compound, space group, system, functional, remark, result, experimental value
ZrAl2BaO6, R32, on the lattice of BaAl2TiO6, SCAN, -, effective mass of electrons 1.57 mₑ, -
GaNiZr4, P4/mcc, -, r2SCAN+rVV10, -, calculated Eg 0.0 eV, -
Al3Cr, I4/mmm, +1% uniaxial strain along [001], SOGGA11, not the ground state, density of states within about 0.2 eV of the Fermi energy 0.580 states/eV per atom; degree of spin polarisation around EF 26.62 %; largest local spin magnetic moment μ_spin 1.831 Bohr magnetons, -
V2HfTe4, C2/m, -, v2-sregTM, not the ground state, net spin moment 0.6 μB per atom, -
Na2H4InO4Cl, P4/nmm, -, PBEsol, -, theoretical density 2.785 g/cm3; average nearest-neighbor distance ⟨dNN⟩ 1.410 Å; lattice parameter along the a axis 7.849 Å; c-axis length 5.114 Å; average distance from the In site to its 4 nearest neighbors 2.057 Å, -
Zr6N, P-31m, -1% uniaxial strain along [11-20], PBEsol, -, volume 20 Å^3/atom, -
CdAs2 (cadmium diarsenide), I4122, -1.6% biaxial strain in the (100) plane, HLE17, doubtful, hole conductivity effective mass (directional harmonic mean) 0.290 mₑ, "unstrained CdAs2 (I4122): hole mass = 0.346 m_e (in the basal plane, cyclotron resonance)"
AuFe8, Immm, spins ferromagnetic, HSE03, -, calculated Eg 0.0 eV, -
Ta6FeC3S6, C2/m, -, MS0, doubtful: it includes the strain energy of another functional's geometry, ΔHf -0.8 eV/atom, -
Ni5Fe4, I4/m, at 15 GPa, PBEsol, -, lattice parameter along the a axis 8.446 Å; c-axis length 2.570 Å; theoretical density 9.363 g/cm3; average nearest-neighbor distance ⟨dNN⟩ 2.372 Å; shortest Ni–X distance (X in the first shell) 2.367 Å; longest Ni–neighbour distance in the first coordination sphere 2.811 Å, -
Zn5Hg3S6Te2, P3m1, -0.5% uniaxial strain along [0001], revPBE0, -, calculated minimum direct band gap 1.330 eV; strain energy 0.168 meV atom⁻¹; uniaxial tensile stress (negative in compression) -0.445 GPa, -
Pt2NiCo, P-1, -, EAM (force field), -, volume 13 Å^3/atom, -
NaReO4 (sodium perrhenate), I41/amd, -, PBEsol, without LO-TO splitting, highest optical phonon frequency at Γ 993 cm^-1, -
Sc2YSi4, Immm, -, LDA, -, density of states within about 0.2 eV of the Fermi energy 0.330 states/eV per atom, -
Nb2S3Te, -, "two-dimensional crystal, +1.6% uniaxial strain along a shortest lattice vector, other dimensions held", PET-OMat-S (machine-learned potential), -, "strain energy 1.537 meV atom⁻¹; σ2D (uniaxial, tensile positive) 0.898 N/m", -
Al5In3PAs7, R3m, -, PBEsol, -, effective mass of electrons 0.07 mₑ, -